## C3 Th1 (space group #12)
DFT (r2SCAN) results
theoretical direct band gap: 1.34 eV

## Ga1 Mg1 Rh2 (space group #225)
DFT (PBEsol) results
intrinsic resistivity at 300 K: 3.6 μΩ cm

## Cl6 Ni1 Rb2 (space group #225)
r2SCAN+rVV10 results
volumetric mass density: 3.26 g/cm³
energy relative to the most stable decomposition products: -10 meV atom⁻¹
crystal binding energy relative to isolated atoms: 3.11 eV/atom

## Br2 I1 La1 (space group #11)
a fit to the RPA's screening (on r2SCAN's bands) results
screening parameter μ: 1.22 Å⁻¹

## Cd1 In1 Mg2 (space group #139)
r2SCAN, from the optical spectrum results
ħω_p (Drude): 8.88 eV

## Cs1 Cu1 S4 (space group #15)
DFT (r2SCAN) results
volumetric mass density: 3.26 g/cm³
energy relative to the most stable decomposition products: 11 meV atom⁻¹
crystal binding energy relative to isolated atoms: 3.26 eV/atom

## tetragonal perovskite sodium tantalum oxide
DFT (r2SCAN) results
ΔHf: -2.89 eV/atom
observed: NaTaO3 (orthorhombic perovskite, Pnma): formation enthalpy -1378 kJ/mol (powder, 298 K, oxide melt solution calorimetry with thermochemical cycle)

## K1 Li1 O1 (space group #64), temperature: 300
Boltzmann equation in PET-MAD, on a structure that the potential relaxed and DFT didn't results
off-diagonal fraction κOD/κL at 300 K (phonon Boltzmann transport, MLFF): 22 %
fraction of the scattering of heat-carrying phonons arising from four-phonon (4ph) processes at 300 K in a Boltzmann transport calculation with a machine learning interatomic potential (MLIP): 21 %
phonon mean-free-path at a normalised accumulated thermal conductivity of 0.5 at 300 K (Peierls–Boltzmann equation, ML interatomic potential): 2.2 nm

## Ca4 Li3 N4 Os1 (space group #65)
DFT (PBEsol) results
net magnetization: 0.03 Bohr magnetons per atom

## Ni3 Zn5 (space group #123)
DFT (r2SCAN) results
net magnetization: 0.00 Bohr magnetons per atom

## Br1 F2 Rb3 (space group #71)
hybrid DFT (HSE06) results
theoretical direct band gap: 5.71 eV

## B1 O4 V1 (space group #141)
hybrid DFT (HSE06) results
theoretical band gap Eg: 2.39 eV

## B1 Cu1 F6 Rb2 (space group #121)
the learned potential PET-MAD, at its own relaxed structure and not DFT's results
volume after relaxation with a machine-learning potential only: 17.07 Å3/atom
MLIP formation energy of the MLIP-relaxed structure: -2.759 eV/atom
E_hull (ML potential only, no DFT relaxation): 77 meV atom⁻¹

## NaNbO2 (space group P63/mmc)
r2SCAN+rVV10 results
ΔHf: -2.46 eV/atom

## Br4 Na2 Pt1 (space group #87)
rev-vdW-DF2 results
net magnetization: 0.00 Bohr magnetons per atom

## indium telluride chloride (InTeCl) (space group #14)
r2SCAN+rVV10 results
electron density-of-states effective mass: 2.59 m_0
lightest principal electron mass: 0.84 m_0
electron effective mass in the heaviest direction: 3.24 m_0
energy separation to the next conduction band at the CBM: 0.13 eV
hole density-of-states effective mass: 1.98 m_0
effective hole mass mh* along the direction of smallest mass: 0.53 m_0

## rubidium niobate (RbNbO3) (space group #99)
DFT (r2SCAN) results
atomic volume: 16.2 Å3/atom
observed: RbNbO3 (P-1): volume 17.27 Å³/atom (diffraction)

## wurtzite-kesterite CZGS
r2SCAN+rVV10 results
lowest optical phonon frequency at Γ: 66 1/cm
highest Γ-point phonon frequency including LO–TO splitting: 399 1/cm

## Mo1 O6 Re1 (space group #123)
DFT (r2SCAN) results
net magnetization: 0.00 Bohr magnetons per atom

## lithium bismuthate (LiBiO3) (space group #148)
DFT (r2SCAN) results
atomic volume: 12.4 Å3/atom

## ZnSnP2 (space group Pmc21)
hybrid DFT (HSE06) results
atomic volume: 22.8 Å3/atom

## Cd2 Na1 Sr1 (space group #225)
a learned potential, on a structure that the potential relaxed and DFT didn't results
equilibrium volume V0 from ML force field relaxation only (no DFT relaxation): 29.39 Å3/atom
ΔEf with both energy and relaxation from an ML potential instead of DFT: -0.128 eV/atom
machine-learned force field energy above the hull of competing phases (MLFF-optimised geometry, not optimised by DFT): 121 meV atom⁻¹

## Mg2 P2 Se6 (space group #148)
DFT (r2SCAN) results
electron density-of-states effective mass: 3.08 m_0
lightest principal electron mass: 0.46 m_0
energy separation to the next conduction band at the CBM: 0.11 eV
hole density-of-states effective mass: 4.10 m_0
effective hole mass mh* along the direction of smallest mass: 0.69 m_0
vertical energy spacing from the valence band edge to the next band below: 0.44 eV

## Li2IrAl (space group F-43m)
isotropic Eliashberg theory in PBEsol results
isotropic Eliashberg Tc: 0.0 K